Al3In2P4As (space group #160) | GGA-PBEsol | heat of formation -0.38 eV per atom
Ti2HfN2O (space group #107) | SevenNet-0 (machine-learned potential) | V/N 10.4 Å³/atom
CuHfGe (space group #139), (001) surface, film thickness 20.0 Å | DFT-LDA | theoretical band gap 0.00 eV
KCl, neutral potassium-site vacancy, 32 atoms/cell | GGA-PBE | maximum atom-resolved spin moment 0.083 μ_B
NaCl-type AgI | SevenNet-0 (machine-learned potential) | V/N 29.3 Å³/atom [measured: AgI (P6mm): volume = 34.45 Å³/atom (diffraction)]
ZrW2 (space group Fd-3m), Sc substituting for Zr, 25% Sc | RPBE | D(E) averaged from about 0.4 eV below to about 0.4 eV above E_F 0.595 states/eV per atom
ordered W0.5Mo0.5N (space group #156), substitutional niobium on the tungsten site (site 2 of 2), 1-in-8 replacement | MACE-MPA-0 (machine-learned potential) (remark: doubtful) | substitution energy -1.40 eV
Ta5Ge3 (space group #69), neutral tantalum-site vacancy (11-fold site), 32 atoms/cell | GGA-PBE | average outward relaxation of the first-neighbor shell around the defect -0.052 Å | maximum host-atom displacement 0.334 Å
Na3BN2 (space group #14), neutral nitrogen self-interstitial, 24-atom simulation cell, with respect to the elemental phases | MACE-MPA-0+D3(BJ) (machine-learned potential) | defect formation energy 2.01 eV
2H-SiC (space group P63mc), N substituting for C, 1 in 18 | r²SCAN | lattice parameter a 3.076 Å | c 5.025 Å | average nearest-neighbor distance at the 4-coordinate dopant site 1.909 Å | relative change in volume per atom -0.358 %
baddeleyite-type HfO2, (010) surface, film thickness 5.2 Å | HSE06@PBE | theoretical band gap 3.46 eV [measured: bulk HfO2 (monoclinic, P21/c): band gap = 5.7 eV]
Pt2SnS2Se4 (space group #5), 2D sheet, 1L | r2SCAN+D3(BJ) (remark: doubtful) | electron band mass 0.81 m0